Computed values

compound  space group  case  observed  method  result
pyrochlore gadolinium stannate  -  +3.6% shear strain between [110] and [001]  unstrained Gd2Sn2O7 (pyrochlore, Fd-3m): ordered moment 6 μB (for Gd, 0.1 K, powder neutron diffraction)  GGA-PBEsol  max. atomic spin moment ms 6.783 Bohr magnetons; strain energy per atom 4.744 meV/atom; shear stress τ 3.235 GPa
Ba4CrCuF12  C2/m  -  -  GGA-PBEsol  max. atomic spin moment ms 2.703 Bohr magnetons
CrGeO4  P-421m  on the lattice of MoGeO4  -  HSE  max. atomic spin moment ms 2.217 Bohr magnetons
Mn2Pb3Se3Te2  R-3m  -  -  r²SCAN  max. atomic spin moment ms 4.508 Bohr magnetons
C6H6Cl6FeO9Ru2  P-1  at 0.5 GPa  -  TASK  max. atomic spin moment ms 3.719 Bohr magnetons
gadolinium vanadate (GdVO4)  I41/amd  +1.5% biaxial strain in the (100) plane, other dimensions held  -  GGA-PBEsol  max. atomic spin moment ms 6.787 Bohr magnetons; strain energy per atom 5.807 meV/atom; average in-plane stress (σxx + σyy)/2 (tensile > 0) 4.849 GPa
BiGa2FeO6  R3  on the lattice of BiIn2FeO6  -  PBEsol+U  max. atomic spin moment ms 4.136 Bohr magnetons
CaMnSb2  P4/nmm  -1.5% biaxial strain in the (001) plane  -  r²SCAN  max. atomic spin moment ms 4.054 Bohr magnetons; strain energy per atom 4.459 meV/atom; average in-plane stress (σxx + σyy)/2 (tensile > 0) -1.868 GPa
MnBeSeTe  P3m1  -  -  HSE  max. atomic spin moment ms 4.510 Bohr magnetons
Sr2UCu2S5  C2/m  +1% uniaxial strain along [001]  -  LDA  max. atomic spin moment ms 1.720 Bohr magnetons
MnGe3S2Te2  R-3m  -  -  Hartree-Fock  max. atomic spin moment ms 4.739 Bohr magnetons
AuCoCl3  Cmc21  on the lattice of AgCoCl3  -  rev-vdW-DF2  max. atomic spin moment ms 2.360 Bohr magnetons
GaCoF6  R-3  -1.5% uniaxial strain along [0001]  -  r2SCAN+SOC  max. atomic spin moment ms 3.246 Bohr magnetons; maximum absolute site-resolved orbital moment m_orb 0.196 Bohr magnetons
CaMn3SiGe3O12  R-3  on the lattice of CaCu3SiGe3O12  -  r²SCAN  max. atomic spin moment ms 4.316 Bohr magnetons
potassium hexafluororhenate(IV) (K2ReF6)  P-3m1  -  -  HSE  max. atomic spin moment ms 1.520 Bohr magnetons
Mo2WIn3O12  C2/m  -  -  GGA-PBEsol  max. atomic spin moment ms 0.573 Bohr magnetons